With GGA-PBEsol, we obtain for ordered Ge₁.₅Sn₀.₅O₃ (R3̄) (remark: without LO-TO splitting) a highest optical phonon frequency at Γ of 752 cm⁻¹. With GFN1-xTB (tight binding), we obtain for rock salt InN (Fm3̄m) (+1% strain applied along the [111] axis) a strain energy of 0.653 meV per atom and a stress along the uniaxial loading direction (positive for tension) of 1.309 GPa. With mTASK, we obtain for Pb₅SnS₄Se₂ (P3̄m1) (remark: doubtful) a harmonic mean of the directional hole effective masses of 0.158 m_e. With r²SCAN, we obtain for ordered NaMg₀.₅Hg₀.₅F₃ (R3) a formation energy from the elements of -2.8 eV/atom. Calculations on Ga₂Al₂N₃P (Cm) with HSE03+SOC yield a V/N of 13 Å^3/atom. With PBEsol+D3(BJ), we obtain for cinnabar-type HgSe (P3₂21) ((112̄0) biaxial strain, ε = +1.5%) a strain energy of 2.281 meV per atom and an average of the two in-plane principal stresses (tension taken as positive) of 1.136 GPa. With PBEsol+D3(BJ), we obtain for BaSrTe2 (R3m) a formation energy from the elements of -1.8 eV/atom. With r²SCAN, we obtain for MnRuAs₄ (P2/m) (remark: doubtful; without LO-TO splitting) a highest optical phonon frequency at Γ of 293 cm⁻¹. In the lab, TeO3 (VF3-type rhombohedral (phase I, beta-TeO3), R-3c) shows a band gap of 3.25 eV (powder). Calculations on TeO₃ (P6₃22) with revPBE0 yield a calculated band gap of 2.6 eV. Calculations on Cs₂SnCl₅I (I4mm) with HSE yield a calculated minimum direct band gap of 2.936 eV, a harmonic mean of the directional hole effective masses of 1.268 m_e, a G_VRH of 4.61 GPa, an isotropic Young's modulus in the Voigt–Reuss–Hill (VRH) scheme of 11.69 GPa, a c11 of 15.67 GPa and a c12 of 4.71 GPa. Calculations on Na₃LuI₆ (R3) with GGA-PBEsol yield a V/N of 37 Å^3/atom. With GGA-PBEsol, we obtain for LaCuGe (P6̄m2) a density of states N(E) averaged over approximately EF ± 0.2 eV of 0.649 states/eV per atom, an average electron speed at the Fermi level of 2.701 10⁵ m/s, a Drude ħω_p (rms average over x, y and z) of 2.786 eV, a bare in-plane plasma frequency ωp,ab of 3.030 eV, a free-carrier plasma energy in the c direction of 2.220 eV and a ρ × λ (directional average) of 25.76 10⁻¹⁶ Ω m². Calculations on MgZrRu₄ (F4̄3m) ((001) biaxial strain, ε = +1%) with r²SCAN yield a wavenumber of the lowest-lying optical phonon at the Brillouin zone centre (negative if imaginary) of 48.59 cm⁻¹. Calculations on La2Co2Al (Immm) with AM05 yield a density of states N(E) averaged over approximately EF ± 0.2 eV of 0.841 states/eV per atom. With r²SCAN, we obtain for Co₃Si (Pm3̄m) a D_calc of 7.820 g/cm^3, a mean nearest-neighbour distance of 2.487 Å, a unit-cell edge length a of 3.517 Å and an avg. NN distance at the Co site (12 neighbors) of 2.487 Å. Calculations on BaRhGeSi₂ (I4mm) with PET-OMat-S (machine-learned potential) yield a V/N of 20 Å^3/atom.